Simulation summary

Hf3Ti5Si8 (Pmm2, #25), at 5 GPa | DFT-r2SCAN | V/N 15.3 Å^3/atom
NbP (P63/mmc) | DFT-r2SCAN | V/N 19.2 Å^3/atom
KSbSe2 (P2/c, #13) | DFT-PBE | V/N 34.6 Å^3/atom; vs observed: KSbSe2 (P-1): volume = 30.48 Å³/atom (diffraction)
Co2ZrSnH6 (Amm2), +0.8% biaxial strain in the (001) plane | PET-OMat-S (machine-learned potential) | V/N 8.8 Å^3/atom
nickel (Fm-3m, #225) | DFT-PBEsol | V/N 10.4 Å^3/atom; vs observed: volume = 10.94 Å³/atom (diffraction)
hexagonal close-packed metallic silver, -2% biaxial strain in the (0001) plane | PET-OMat-S (machine-learned potential) | V/N 17.5 Å^3/atom; vs observed: unstrained Ag (P63/mmc): volume = 17.81 Å³/atom (diffraction)
Pb2TiSiO6 (P4/mmm, #123), at 5 GPa | MACE-MPA-0 (machine-learned potential) | V/N 11.3 Å^3/atom
A15 Mo3Pt, +1% biaxial strain in the (111) plane | EAM (force field) | V/N 16.2 Å^3/atom; vs observed: unstrained Mo3Pt (Pm-3n): volume = 15.50 Å³/atom (diffraction)
InAlO3 (Cm, #8) | DFT (LDA) | V/N 10.8 Å^3/atom
Al3GaBi4 (P-43m), +0.5% biaxial strain in the (001) plane | DFT-PBE | V/N 34.0 Å^3/atom
TaNbP2 (Cm), at 3 GPa | PET-MAD-S 1.6 (machine-learned potential) | V/N 15.6 Å^3/atom
TaW3Ag (Cm, #8), +1% uniaxial strain along [001] | PET-OMAD-S (machine-learned potential) | V/N 16.2 Å^3/atom
BaNi2As2 (C2/m, #12), -0.8% biaxial strain in the (001) plane | DFT-PBEsol | V/N 19.1 Å^3/atom
CdZn2Se3 (P3m1) | PBE+D3 | V/N 24.7 Å^3/atom
W4S5Se3 (Pm, #6), +3% biaxial strain in the (001) plane | PET-OMat-S+D3(BJ) (machine-learned potential) | V/N 19.4 Å^3/atom
TiMoN (F222) | DFT-r2SCAN | V/N 11.9 Å^3/atom
half-Heusler IrMnSb (F-43m, #216), +2.25% biaxial strain in the (111) plane | DFT-PBEsol | V/N 18.7 Å^3/atom
SnGeSe2 (Pmc21) | rev-vdW-DF2 | V/N 25.4 Å^3/atom
ReO3-type aluminium trifluoride, +3% uniaxial strain along [001] | DFT-PBEsol | V/N 12.0 Å^3/atom; vs observed: unstrained AlF3 (R-3c): volume = 10.92 Å³/atom (diffraction)
CsRbGe2Cl6 (Pm, #6), -0.8% uniaxial strain along [100] | DFT-PBEsol | V/N 31.1 Å^3/atom
Mo4S4SeTe3 (Cm, #8), +0.8% biaxial strain in the (100) plane | PBE+D3(BJ) | V/N 20.4 Å^3/atom
CdMnTi2O6 (Pmc21, #26) | PBE+U | V/N 11.1 Å^3/atom
NiPd (P-6m2) | DFT-PBE | V/N 13.4 Å^3/atom
B2 TiRh (Pm-3m, #221) | DFT-PBE | V/N 15.0 Å^3/atom; vs observed: TiRh (P4/mmm): volume = 14.95 Å³/atom (diffraction)
AlBSb2 (C2/m) | rev-vdW-DF2 | V/N 22.1 Å^3/atom
In7P6As (Imm2), -0.5% uniaxial strain along [001] | DFT-PBE | V/N 26.8 Å^3/atom
Cd2HgZnSe4 (Cm), -1% biaxial strain in the (001) plane | Stillinger-Weber (force field) | V/N 26.2 Å^3/atom
NbMo2CrN4 (P2/m, #10), +1.5% biaxial strain in the (100) plane | DFT-PBE | V/N 10.0 Å^3/atom
rocksalt iron monoxide | DFT (LDA) | V/N 9.2 Å^3/atom; vs observed: volume = 10.12 Å³/atom (298 K, diffraction)
Ga4PN3 (P-43m, #215) | DFT-r2SCAN | V/N 13.4 Å^3/atom
TiNi2Al (Fm-3m, #225) | RPBE | V/N 13.2 Å^3/atom
CdPbAs2 (Aem2, #39) | DFT-r2SCAN | V/N 30.1 Å^3/atom